DFT results

LaYAl₂O₆ [Imm2], -4.5% uniaxial deformation along [001]; PBEsol; E_strained − E_unstrained 24.25 meV/atom; σ (uniaxial, tension positive) -16.36 GPa
ordered LiTa₀.₅Nb₀.₅O₃ [R3̄]; r2SCAN (remark: doubtful); hole effective mass mh* harmonically averaged over directions 1.706 m₀
ordered W₀.₅Mo₀.₅SSe [P6̄m2]; PBE+D3(BJ); volume 19 Å^3/atom
monoclinic CoGe [C2/m], -2.4% biaxial strain in the (001) plane, other dimensions held; PBE; DOS within ~0.2 eV of EF 0.514 states/eV per atom
Ca₂ScNbO₆ [Pmm2]; PBEsol; formation energy from the elements -3.1 eV/atom
alpha-trisilicon tetranitride [P31c], (0001) in-plane biaxial strain of +1%; PBEsol; volume 11 Å^3/atom; vs expt.: unstrained Si3N4 (P31c): volume 10.49 Å³/atom (diffraction)
2H-plumbous iodide [P3̄m1], (0001) in-plane biaxial strain of +1.5%; rev-vdW-DF2; out-of-plane strain ε⊥ for the (0001) orientation -1.476 %
KCaCO₃F [P6̄m2], (0001) in-plane biaxial strain of -1.2%; WC; E_strained − E_unstrained 1.840 meV/atom; half-trace of the in-plane stress tensor (compression negative) -1.660 GPa
elemental selenium [P3₁21], (0001) in-plane biaxial strain of +1%; PET-MAD-S 1.6+D3(BJ) (machine-learned potential) (remark: doubtful: it relaxed to a cell whose proportions differ from the given one's by over 8%); E_strained − E_unstrained 0.283 meV/atom; half-trace of the in-plane stress tensor (compression negative) 0.157 GPa
ordered Sc₀.₅Al₁.₅YN₃ [P3m1], with the lattice vectors of ScIn₂Al₃N₆; PBEsol; computed bandgap 2.3 eV
ordered RuGe₀.₅Si₀.₅ [Fm3̄m]; r2SCAN; volume 13 Å^3/atom
Ca2AuAs [Fm-3m], +1.5% biaxial strain in the (110) plane; PBE; volume 25 Å^3/atom
Si5C [I-4m2], +2% uniaxial strain along [001], other dimensions held; PBEsol; computed bandgap 0.0 eV
PbRuO₃ [Pm3̄m]; r2SCAN; DOS within ~0.2 eV of EF 0.270 states/eV per atom; spin polarization P close to the Fermi level -48.10 %; largest atomic spin magnetic moment 1.517 μ_B
Zr₅CuPb₃ [P6₃/mcm], (101̄0) in-plane biaxial strain of -1%; EAM (force field); volume 27 Å^3/atom
InGa₂As₂Sb [P3m1], (101̄0) in-plane biaxial strain of +1%; MACE-MPA-0 (machine-learned potential); E_strained − E_unstrained 1.596 meV/atom; half-trace of the in-plane stress tensor (compression negative) 0.912 GPa
platinum dibismuthide [P3̄m1], starting from the C2/m structure; PBE; DOS within ~0.2 eV of EF 0.631 states/eV per atom; ΔE relative to Pa3̄ 23.93 meV/atom
HfVW2Si4 [Pmm2]; PET-OMat-S (machine-learned potential) (remark: without LO-TO splitting); highest Γ-point phonon frequency 416 cm⁻¹
Zn₃S₂Se [I4̄m2]; PBE+D3(BJ); elastic constant C33 95.98 GPa; elastic constant C44 42.66 GPa; Poisson's ratio νH in the Hill approximation 0.313; longitudinal acoustic velocity (polycrystalline average) 4.976 km/s; isotropic aggregate VS 2.598 km/s; Debye temperature derived from elastic moduli 315.6 K
Cu₃Al [P3̄m1], under 2 GPa; r2SCAN; computed bandgap 0.0 eV
Na2Ta2P3Cl3 [Amm2]; PBEsol; computed bandgap 0.0 eV
MoTaS₂Se₂ [P6̄m2]; rSCAN (remark: doubtful: it includes the strain energy of another functional's geometry); formation energy from the elements -0.9 eV/atom
CuAlNBr [R3m]; rev-vdW-DF2; mass density 4.516 g/cm^3; average nearest-neighbor distance ⟨dNN⟩ 2.057 angstrom; lattice parameter a 3.486 angstrom; c 19.33 angstrom; average of the 3 shortest interatomic distances from the Cu site 2.013 angstrom
RuNbO₄ [Cmmm], +2.4% uniaxial deformation along [010]; PBEsol; volume 11 Å^3/atom
InVSe₄ [P3m1], spin-paired calculation; PBE+D3(BJ); computed bandgap 0.0 eV
FeMoPBi [P3m1], +1.12% shear deformation between [0001] and [11̄00]; PBE; total DOS at the Fermi energy 1.040 states/eV per atom; average electron speed at the Fermi level 2.204 10⁵ m/s; spin polarization P close to the Fermi level -46.51 %; largest atomic spin magnetic moment 1.216 μ_B
Ca3Cu2O4Cl2 [I4/mmm], -2.4% uniaxial strain along [001]; PET-OMat-S (machine-learned potential); E_strained − E_unstrained 1.029 meV/atom; σ (uniaxial, tension positive) -1.056 GPa
germanium-IV, (111) in-plane biaxial strain of -3%; PET-OMat-S (machine-learned potential); E_strained − E_unstrained 15.07 meV/atom; half-trace of the in-plane stress tensor (compression negative) -3.822 GPa
CaSn [Cmcm], +1% uniaxial strain along [001]; PBE; volume 31 Å^3/atom
Nb₇MoN₈ [Pmm2]; rev-vdW-DF2; DOS within ~0.4 eV of EF 0.217 states/eV per atom
SrZn₁₃ [Fm3̄c], (001) in-plane biaxial strain of -1%; MACE-MPA-0 (machine-learned potential); E_strained − E_unstrained 1.405 meV/atom; half-trace of the in-plane stress tensor (compression negative) -1.393 GPa
GaB₅As₆ [Pmm2], -3% uniaxial deformation along [001]; PBEsol; E_strained − E_unstrained 8.538 meV/atom; σ (uniaxial, tension positive) -5.714 GPa